Computed values

Within PBE0-1/3, F4 O1 Rb2 S1 Te1 in Cm is found to have a computed band gap of 4.96 eV.
Nb1 Si1 in Pnma was studied in HSE06, where its electronic DOS in a window of about ±0.2 eV centered on the Fermi energy equals 0.441 states/eV per atom.
Hf1 Zr2 in P6/mmm was studied in HSE06, where its V/N equals 22.7 Å³/atom.
Within PBEsol, Fe2 Mn2 Pd1 Pt1 in P2/m (remark: not the ground state) is found to have a lowest optical phonon frequency at Γ (imaginary shown as negative) of 93.67 cm⁻¹.
Within r2SCAN, In2NAs in P-4m2 (-0.8% biaxial strain in the (001) plane) is found to have a cell length a of 3.893 Å, a lattice parameter c of 5.593 Å, a crystallographic density D_x of 6.240 g/cm³, a mean nearest-neighbour distance of 2.327 Å, a min. N–1NN distance of 2.246 Å and a longest N–X distance (X = first-shell neighbor) of 2.246 Å.
Cl6 Ir1 Na1 Rb2 in Fm3̄m was studied in MACE-MPA-0+D3(BJ) (machine-learned potential), where its incompressibility equals 25 GPa.
Al3 B1 In1 P5 in R3m was studied in PET-OMat-S (machine-learned potential), where its lowest optical phonon frequency at Γ (imaginary shown as negative) equals 49.40 cm⁻¹.
Within PET-OMAD-S (machine-learned potential), Ge2 Mg3 O8 Zn1 in R3̄m is found to have a lowest optical phonon frequency at Γ (imaginary shown as negative) of 135.5 cm⁻¹, a directionally averaged lattice thermal conductivity κ_L at 300 K of 16.07 W/(m·K), a lattice thermal conductivity κ_⊥ (normal to c) at 300 K of 15.58 W/(m·K), a c-axis phonon thermal conductivity κ_ph at T = 300 K of 17.05 W/(m·K) and a mean κ_lat of the monoisotopic crystal at T = 300 K of 16.66 W/(m·K).
Within PET-MAD-S 1.6 (machine-learned potential), IrAl7 in Cmmm is found to have a Hill shear modulus of 52.45 GPa, a Hill Young's modulus E_H of 136.8 GPa, a Poisson's ratio ν_H in the Hill approximation of 0.304, a polycrystalline longitudinal sound velocity of 5.915 km s⁻¹, a polycrystalline transverse sound velocity of 3.139 km s⁻¹ and a θ_D from elastic constants of 424.8 K.
Ca1 N1 Nb1 O2 in P4mm was studied in DD-r2SCANH, where its computed band gap equals 3.84 eV. In experiments on Ca1 N1 Nb1 O2 (Pnma), the optical gap is 1.9 eV (powder, diffuse reflectance onset).
Within HSE06, Pt2 S1 Se2 Te1 in P3m1 (remark: doubtful: it includes the strain energy of another functional's geometry) is found to have a ΔH_f of -0.43 eV atom⁻¹.
Within PBEsol, Al2 Rh1 in C2/m is found to have a ΔH_f of -0.60 eV atom⁻¹.
Ba2 Cu2 S1 Se1 Te1 in Cm (-1% (001) biaxial strain) was studied in PBEsol, where its energy relative to the unstrained structure equals 1.220 meV per atom and its mean in-plane stress (negative in compression) equals -0.804 GPa.
Within r2SCAN, Cu4 Sc1 Y3 in P4/mmm is found to have a crystallographic density D_x of 5.941 g/cm³, a mean nearest-neighbour distance of 2.914 Å, a cell length a of 3.406 Å, a lattice parameter c of 13.63 Å and an average distance from the Cu site to its 14 nearest neighbors of 3.148 Å.
Within PBEsol on HSE06 bands with spin–orbit coupling, As1 B2 Sb1 in P4̄m2 (-1.5% uniaxial strain parallel to [001]) (remark: doubtful) is found to have a directionally averaged electron mobility at 300 K of 1242 cm²/(V s), an electron mobility along the stress direction at 300 K of 233.5 cm²/(V s) and an electron mobility μ_e at 300 K averaged over directions normal to the stress axis of 1746 cm²/(V s).
Within PET-OMAD-S (machine-learned potential), Sc1 Ti5 in P6̄2m (remark: without LO-TO splitting) is found to have a top zone-centre optical mode of 262 cm⁻¹.
Within PBEsol, Mg2 S4 Se1 Zn3 in R3m is found to have a V/N of 21.2 Å³/atom.
Within PBEsol, Rb4AuI3 in Cmmm is found to have a Hill shear modulus of 5.20 GPa, a Hill Young's modulus E_H of 13.47 GPa, a Poisson's ratio ν_H in the Hill approximation of 0.295, a polycrystalline longitudinal sound velocity of 2.093 km s⁻¹ and a polycrystalline transverse sound velocity of 1.128 km s⁻¹.
ilmenite-type lithium metatantalate was studied in r2SCAN, where its V/N equals 11.2 Å³/atom. Experimentally, LiTaO3 (R3c) has a volume of 10.57 Å³/atom (293 K, diffraction).
In4N2PAs in I-4 (-1.5% biaxial strain in the (001) plane) was studied in optB88-vdW, where its energy relative to the unstrained structure equals 2.948 meV per atom and its mean in-plane stress (negative in compression) equals -1.456 GPa.
Within PBEsol, F1 N1 Si1 Sn1 Sr6 in F4̄3m (remark: without LO-TO splitting) is found to have a top zone-centre optical mode of 393 cm⁻¹.
Within r2SCAN, As1 K2 Li4 Sb1 in Pmm2 is found to have a m_e* of 0.28 m_e.
zinc-blende aluminium arsenide in F4̄3m (+3% shear deformation between [001] and [110]) was studied in HSE06, where its computed band gap equals 1.97 eV. When unstrained AlAs (F-43m) is measured, the band gap is 2.16 eV.
Within MACE-MPA-0 (machine-learned potential), Pb3 Se3 Te1 Zn1 in R3m is found to have a ΔH_f of -0.44 eV atom⁻¹.